Computed values

r2SCAN+D3(BJ) gives Hf3Pt2S7Se3 (P3m1) (remark: doubtful: two programs disagree under rev-vdW-DF2) a theoretical smallest direct gap of 1.155 eV.

r2SCAN-L gives NbTiW4CN5 (Pm) (remark: doubtful: it includes the strain energy of another functional's geometry) a formation energy of -0.7 eV per atom.

r2SCAN meta-GGA gives HfCr2AlC2 (P63/mmc) an elastic constant C13 of 71.45 GPa, an elastic constant C33 of 277.6 GPa, an elastic constant C44 of 100.1 GPa, a largest spin moment on one atom of 1.986 μB, a Poisson's ratio (Hill average) of 0.215 and a longitudinal speed of sound in a polycrystal of 6.322 km/s.

DFT (PBEsol) gives Ta4RhSi (I422) a lowest optical phonon at the zone centre (negative if imaginary) of 90.06 cm⁻¹.

In the lab, ZnIn2S4 (P-3m1) shows a volume of 22.63 Å³/atom (diffraction). rev-vdW-DF2 gives hexagonal ZnIn2S4 (P-3m1) a volume of 23 Å³ per atom.

MACE-MPA-0 (machine-learned potential) predicts that BaSbAs (P21/m) (ε_[001] = +1%, uniaxial) has an energy relative to the unstrained cell of 0.457 meV/atom and a uniaxial stress, positive in tension of 0.446 GPa.

LDA (VWN) gives MgIrCuZn (Pmmm) a density of states within about 0.2 eV of the Fermi level of 0.285 states/eV per atom and a mean Fermi velocity of 6.793 10⁵ m/s.

r2SCAN meta-GGA predicts that AgZnBi (C2/m) (+1.2% biaxial strain in the (010) plane) has a theoretical band gap of 0.0 eV.

HSE06 hybrid DFT gives MgAuSb (F-43m) (-1% biaxial strain in the (001) plane) a density of states within about 0.2 eV of the Fermi level of 0.096 states/eV per atom, an energy relative to the unstrained cell of 1.138 meV/atom and a mean in-plane stress, positive in tension of -0.804 GPa.

r2SCAN meta-GGA predicts that Ti3GaC (Pm-3m) (+3% (001) biaxial strain) has a volume of 15 Å³ per atom.

r2SCAN meta-GGA predicts that CsBrCl2 (P63/mmc) (remark: doubtful) has a hole mass (harmonic mean over directions) of 2.328 m_e.

MS2 predicts that Mo2WCo5Ni4 (Pmm2) (at 6 GPa) has a density of states within about 0.4 eV of the Fermi level of 1.141 states/eV per atom.

HSE06 hybrid DFT predicts that GeTeF6 (R-3) (at 10 GPa) has an electron effective mass of 0.88 electron masses.

MACE-MPA-0 (machine-learned potential) gives ZnIn2SnO6 (R3) a lowest optical phonon at the zone centre (negative if imaginary) of 102.5 cm⁻¹.

When Ga0.2In0.8N (alloy, P63mc) is measured, the band gap is 0.98 eV (film, 10 K, photoluminescence). HSE06 hybrid DFT gives In4GaN5 (R-3m) a theoretical band gap of 1.2 eV.

evGW0@r2SCAN gives CS2 (P42/mnm) (at 4 GPa) a theoretical smallest direct gap of 4.627 eV.